| Formula | Space group | Case | measured | Theory | Remark | Result |
|---|---|---|---|---|---|---|
| GeSi2C2Sn | I-4m2 | As substituting for Sn, 1 in 5 | - | DFT (PBE) | - | lattice parameter a 3.515 Å; cell length c 15.10 Å; ⟨d⟩ from the doped site to its 4 NNs 2.020 Å; ΔV/V (per-atom volumes) -1.728 % |
| TiTaNb₂C₄(110) | P4mm, no. 99 | film thickness 4.4 Å | - | DFT (PBEsol) | - | calculated band gap 0.0 eV |
| alpha-quartz silica | P3₂21, no. 154 | - | SiO2 (P42/mnm): optical gap 8.75 eV (single crystal, 290 K, optical absorption threshold) | hybrid DFT (HSE06) | - | calculated lowest direct bandgap 7.727 eV |
| cubic perovskite potassium magnesium fluoride | - | Ga_Mg, substituted fraction x = 1/8 | - | DFT (PBEsol) | - | energy of substitution 5.4 eV |
| InGaAl₂O₆ | R3, no. 146 | neutral Oᵢ, 40-atom supercell, elemental reference states | - | DFT (PBE) | doubtful: it includes the strain energy of another functional's geometry | energy of formation 2.9 eV |
| AgAuS(100) | Cmcm, no. 63 | film thickness 4.5 Å | - | WC | - | calculated lowest direct bandgap 2.372 eV |
| Pt2AgCu4Al3 | Cm | (010) surface, 4.2 Å film | - | DFT (PBEsol) | doubtful: it includes the strain energy of another functional's geometry | surface energy per unit area 1.6 J m⁻² |
| MoRu₃ | P6₃/mmc, no. 194 | vanadium substitutional on Mo, doped with 25% vanadium | - | DFT (r2SCAN) | - | N(E) within ~0.4 eV of EF 0.995 states/eV per atom |
| SnCdTe₂(11-20) | R-3m, no. 166 | film thickness 6.5 Å | - | DFT (PBEsol) | - | nearest-neighbor distance averaged over all atoms 2.900 Å; slab thickness d between the centres of the outermost atoms 4.498 Å; minimum nearest-neighbour distance 2.834 Å |
| Ta₃Te₂S₄ | - | nanosheet | - | PET-MAD-S 1.6 (machine-learned potential) | doubtful: the cell and its end members may not have kept one structure | enthalpy of mixing from the two-dimensional end members TaS₂ and TaTe₂ of the same structure type -11.00 meV per atom |
| In₂Ga₃As₅ | P1, no. 1 | neutral In_As (site 1 of 5), 30 atoms per supercell | - | DFT (PBE) | doubtful | cell spin magnetic moment 0.444 Bohr magnetons; maximum site-projected spin moment 0.119 Bohr magnetons |
| GaAlAs₂ | P1, no. 1 | Sn_Al (site 1 of 3), substituted fraction x = 1/6 | - | WC | - | calculated largest spacing between adjacent energy levels near the Fermi level 0.387 eV; calculated energy separation between the highest filled and lowest empty states 0.000 eV |
| SnTi₂O₆ | C2, no. 5 | neutral Hᵢ, 36-atom supercell, elemental reference states | - | r²SCAN+D3(BJ)-ATM | doubtful: it includes the strain energy of another functional's geometry | energy of formation 0.7 eV |
| CuPt-ordered In₂PAs(11-20) | - | film thickness 8.5 Å | - | DFT (PBEsol) | - | nearest-neighbor distance averaged over all atoms 2.547 Å; slab thickness d between the centres of the outermost atoms 7.079 Å; minimum nearest-neighbour distance 2.518 Å |
| half-Heusler NiMnSb(110) | F-43m, no. 216 | film thickness 10.3 Å | - | DFT (PBEsol) | - | N(E) within ~0.2 eV of EF 0.344 states/eV per atom; maximum site-projected spin moment 3.764 Bohr magnetons |
| stage-1 LiC₆ | - | - | - | DFT (r2SCAN) | - | N(E) within ~0.2 eV of EF 0.152 states/eV per atom |
| PtNiSi₂ | P4mm, no. 99 | - | - | DFT-LDA | - | average volume per atom 13 Å³/atom |
| Ru | Fm-3m | (311) surface, 6.9 Å film | - | PET-MAD-S 1.6 (machine-learned potential) | - | surface energy per unit area 3.0 J m⁻² |
| γ-triphosphorus pentanitride | Imm2, no. 44 | Ge_P (4-fold site), substituted fraction x = 1/12 | - | DFT (PBEsol) | - | energy of substitution 3.4 eV |
| titanium dioxide-II(100) | - | film thickness 6.8 Å | TiO2 (phase not stated): ionisation energy 7.3 eV | DFT (PBEsol) | - | valence band maximum below the vacuum level 7.8 eV |
| Bi₄AsTe₄Cl | C2/m, no. 12 | nanosheet, 2 ML | - | PBE+D3(BJ) | - | nearest-neighbor distance averaged over all atoms 3.022 Å; vertical distance between the top and bottom atoms 17.14 Å; mean layer spacing 9.863 Å |
| ZnCdGeSiO6 | R3 | Al substituting for Si, 1 in 4 | - | DFT (PBE) | - | cell spin magnetic moment 0.999 Bohr magnetons; maximum site-projected spin moment 0.074 Bohr magnetons |
| Rb₂LiFeF₆ | P-3m1, no. 164 | - | - | DFT (PBEsol) | - | maximum site-projected spin moment 4.072 Bohr magnetons |
| C1b MnPtSb(110) | - | film thickness 8.8 Å | - | DFT (PBE) | - | magnetic moment 1.3 μB per atom |